DFT results

Within PBE, MoO6W in No. 35 (initial structure: Cmm2, variant 1) is found to have a volume of 14.4 Å³ per atom.

Within LDA, anti-rutile dititanium nitride ((001) in-plane biaxial strain of +1%) is found to have a density of states within about 0.2 eV of the Fermi level of 0.508 states/eV per atom.

Within PBE, GeN6Si2Zn3 in No. 157 (uniaxially strained by +0.8% along [11-20]) is found to have a mean transverse strain of -0.196 %.

C4GeSi5 in No. 160 (under 7.5 GPa) was studied in GFN1-xTB (tight binding), where its density of states within about 0.2 eV of the Fermi level equals 0.170 states/eV per atom.

InSe in P63mc was studied in LDA (remark: doubtful: it includes the strain energy of another functional's geometry), where its energy relative to the I4/mcm structure equals 135.8 meV/atom.

Within PBE, Al2Ga3InP6 in No. 8 is found to have a hole mass (harmonic mean over directions) of 0.246 m_e.

An isolated sheet of lead(II) oxide (PbO) (uniaxial ΔL/L0 = -2.4% along the in-plane direction orthogonal to a shortest lattice vector) was studied in GLLB-SC, where its hole mass (harmonic mean over directions) equals 1.953 m_e.

W2Si3Ge in Amm2 was studied in PBEsol, where its volume equals 13.8 Å³ per atom.

β-mercury sulfide (in the unit cell of CdS) was studied in LDA, where its shear modulus (Hill average) equals 13.60 GPa, its Young's modulus (Hill average) equals 38.56 GPa, its elastic constant C11 equals 86.88 GPa, its elastic constant C12 equals 73.46 GPa, its elastic constant C44 equals 21.75 GPa and its Poisson's ratio (Hill average) equals 0.417. As measured, unstrained HgS (cubic, F-43m) has a C44 of 26.4 GPa. As measured, unstrained HgS (β, F-43m) has a C11 of 81.3 GPa (300 K) and a C12 of 62.2 GPa (300 K).

Within PBE, Ag2AlBO6Zr in No. 160 is found to have a volume of 13.5 Å³ per atom.

FePt in Pm-3m was studied in PBE (remark: not the ground state), where its density of states within about 0.2 eV of the Fermi level equals 1.340 states/eV per atom, its mean Fermi velocity equals 3.080 10⁵ m/s, its spin polarisation near the Fermi level equals -81.30 % and its largest spin moment on one atom equals 3.021 μB. Experiment gives FePt (chemically ordered) an ordered moment of 2.8 μB (for Fe, neutron diffraction).

Within HSEsol, B20 iron monosilicide (uniaxially strained by -1.5% along [111]) (remark: doubtful: the step to a band edge, which was taken from another method's bands, may not hold here) is found to have a theoretical smallest direct gap of 1.316 eV. Experimentally, unstrained FeSi (cubic FeSi (B20), P213) has a smallest direct gap of 0.07 eV (single crystal, 7 K, spectroscopic ellipsometry).

Al8As5Sb3 in Cm was studied in PBE, where its volume equals 25.9 Å³ per atom.

Within MACE-MPA-0 (machine-learned potential), CdMgO3Zn in No. 156 ((0001) plane strained biaxially by +1%, remaining dimensions unchanged) is found to have an energy relative to the unstrained cell of 1.865 meV/atom and a mean in-plane stress, positive in tension of 2.127 GPa.

Within PBE, I4LiNa3 in No. 215 is found to have a volume of 42.5 Å³ per atom.

Co2Hf in No. 227 was studied in AM05 (remark: doubtful), where its volume equals 13.0 Å³ per atom. Measurements on it find a volume of 13.68 Å³/atom (diffraction).

Within LDA, wurtzite cadmium sulfide is found to have a theoretical band gap of 0.96 eV. In the lab, it shows a band gap of 2.42 eV (hexagonal).

Ga2La in No. 191 was studied in PET-OMat-S (machine-learned potential), where its lowest optical phonon at the zone centre (negative if imaginary) equals 49.31 cm⁻¹.

AuCu3-type Sn3Y in No. 221 was studied in r²SCAN, where its volume equals 25.9 Å³ per atom.

Within PET-MAD-S 1.6 (machine-learned potential), GeSi in No. 160 ((0001) in-plane biaxial strain of -0.5%) is found to have a volume of 21.2 Å³ per atom.

Within PBEsol, Ge2HfO8Si in No. 47 is found to have an energy of formation of -2.35 eV per atom.

Within r²SCAN, an isolated sheet of AsClTa (uniaxial strain of +3.2% parallel to the shortest primitive vector) (remark: doubtful: the cells may differ in a second way, such as a distortion that only some of them made, so their differences needn't come from the stated change; without LO-TO splitting) is found to have a top optical phonon of 314 cm⁻¹.

Within LDA, GeSi9 in No. 8 (under 1.5 GPa) is found to have a hole mass (harmonic mean over directions) of 0.208 m_e.

V2Se5 in I4/mmm was studied in PBE, where its volume equals 34.8 Å³ per atom.

willemite-II silicon nitride (uniaxially strained by -2.4% along [111]) was studied in GFN1-xTB (tight binding), where its mean electron mass equals 0.77 electron masses. In experiments on Si3N4 (amorphous), the electron mass is 0.5 m_e (film, approximate value).

Within PBEsol, an isolated sheet of tin monoxide (SnO) (uniaxial strain of +1% parallel to the shortest primitive vector) is found to have an electron affinity of 2.52 eV.

CdMnO2 in No. 160 was studied in MACE-MPA-0 (machine-learned potential) (remark: not the ground state), where its bulk modulus equals 91 GPa.

AlGaPSb in No. 25 was studied in PBE+D3, where its theoretical band gap equals 0.25 eV.

Within PBEsol, GeHf2O8Si in No. 82 (uniaxially strained by -3% along [100]) is found to have a hole mass (harmonic mean over directions) of 1.284 m_e, an energy relative to the unstrained cell of 8.937 meV/atom and a uniaxial stress, positive in tension of -9.299 GPa.

HfSiV2 in No. 225 ([001] axis strained by +3%, remaining dimensions unchanged) was studied in LDA (remark: doubtful), where its density of states within about 0.2 eV of the Fermi level equals 1.043 states/eV per atom and its mean Fermi velocity equals 1.833 10⁵ m/s.

CoNiSi4 in No. 12 (under +2.25% shear between [010] and [001]) was studied in PBEsol, where its density of states within about 0.4 eV of the Fermi level equals 0.183 states/eV per atom, its energy relative to the unstrained cell equals 1.899 meV/atom and its shear stress equals 2.082 GPa.

Within PBE+U, Fe2O10P3 in No. 11 is found to have a largest spin moment on one atom of 4.110 μB.